In experiments on Bi2Pt (Pa-3), the volume is 25.09 Å³/atom (diffraction). With PET-OMat-S (machine-learned potential), we obtain for pyrite-type Bi2Pt in #205 a V/N of 27 Å³ per atom. Calculations on GeC3 in #115 with GFN1-xTB (tight binding) yield a V/N of 9 Å³ per atom. In experiments on ZnBaF4 (Cmc21), the volume is 14.83 Å³/atom (150 K, diffraction). With PBEsol, we obtain for ZnBaF4 in #36 a V/N of 15 Å³ per atom. Calculations on Ag2Na3F5 in #71 with PBE yield a V/N of 14 Å³ per atom. Calculations on Cu2Pt2TeS3 in #139 with PBEsol yield a V/N of 16 Å³ per atom. With PBE+D3(BJ), we obtain for ZrTe5 in #63 a V/N of 32 Å³ per atom. Calculations on orthorhombic Sn2Ni3 with PET-OMat-S (machine-learned potential) yield a V/N of 15 Å³ per atom. With PBE+D3(BJ), we obtain for MoNbSe4 in #51 a V/N of 20 Å³ per atom. Calculations on ScNb in P-6m2 with MACE-MPA-0 (machine-learned potential) yield a V/N of 20 Å³ per atom. Calculations on SnGeSeTe in #8 with PBEsol yield a V/N of 26 Å³ per atom. Experiment gives ZnS (P63mc) a volume of 19.81 Å³/atom (4-layer polytype, diffraction). Calculations on 4H-ZnS with MACE-MPA-0 (machine-learned potential) yield a V/N of 20 Å³ per atom. Measurements on CaCO3 (R-3c) find a volume of 12.26 Å³/atom (diffraction). Calculations on calcite CaCO3 in #167 with LDA yield a V/N of 12 Å³ per atom. With PET-OMAD-S (machine-learned potential), we obtain for PtIr in #123 a V/N of 15 Å³ per atom. Calculations on ZrHfSe2Te2 in #6 with PBE+D3(BJ) yield a V/N of 26 Å³ per atom. With r2SCAN, we obtain for Ti2SiGe in #12 a V/N of 15 Å³ per atom. With SevenNet-l3i5 (machine-learned potential), we obtain for TiVW2O10 in Pmm2 a V/N of 12 Å³ per atom.